DFT results

Calculations on Al₃LuO₆ (space group R3) (ε_[11̄00] = +0.8%, uniaxial) with DFT-r2SCAN yield a computed band-gap energy of 5.6 eV.
When unstrained HfN (Fm-3m) is measured, the band gap is 0 eV (a metal, no gap). With DFT (LDA), we obtain for rock-salt HfN (space group Fm-3m) (-1.5% biaxial strain in the (001) plane) a computed band-gap energy of 0.0 eV.
In experiments on unstrained TiO2 (anatase, I41/amd), the band gap is 3.2 eV. With B3LYP, we obtain for anatase TiO2 (space group I41/amd) (+2% biaxial strain in the (001) plane) a computed band-gap energy of 3.7 eV.
With PBE+D3(BJ), we obtain for BiSbTe₃ (space group R3m) (R3m site ordering, fraction of unlike pairs = 33%) (remark: doubtful: the gap is so narrow that the bands may be crossed or inverted) a computed band-gap energy of 0.1 eV.
In the lab, CdIn2Se4 (P-42m) shows a band gap of 1.55 eV (photocurrent spectral response in a photoelectrochemical cell). With B3LYP, we obtain for spinel CdIn2Se4 (space group Fd-3m) (remark: doubtful: the step to a band edge, which was taken from another method's bands, may not hold here) a computed band-gap energy of 1.2 eV.
Calculations on SnGe₂SeTe₂ (space group Cm) with HSE06@PBE yield a computed band-gap energy of 0.5 eV.
Experimentally, TiHfO4 (orthorhombic, Pbcn) has an optical gap of 3.42 eV (film, annealed, indirect allowed transition, XPS Hf:Ti 0.38:0.62, optical absorption). With HSEsol, we obtain for TiHfO₄ (space group I4̄m2) (shear strain of +1.5% between the [110] and [001] directions) (remark: doubtful: the cells may differ in a second way, such as a distortion that only some of them made, so their differences needn't come from the stated change) a computed band-gap energy of 4.0 eV.
Experiment gives SnZnCu2Se4 (I-4) a band gap of 1.05 eV (single crystal, electrolyte electroreflectance). Calculations on stannite SnZnCu₂Se₄ with DFT-HSE06 yield a computed band-gap energy of 0.5 eV.
Calculations on ZrHfO₄ (space group P2₁) with r2SCAN+rVV10 yield a computed band-gap energy of 4.2 eV.
With HSE06@PBE, we obtain for NaZnAs (space group P4/nmm) (+1.5% biaxial strain in the (001) plane) a computed band-gap energy of 1.2 eV.
With DFT-HSE06, we obtain for ScCa2TaO6 (space group Pmm2) (on the lattice of ScPb2TaO6) a computed band-gap energy of 4.2 eV.
With DFT-HSE06, we obtain for Ga₃PSb₂ (space group I4̄m2) (same cell size and shape as In₃PSb₂) a computed band-gap energy of 0.0 eV.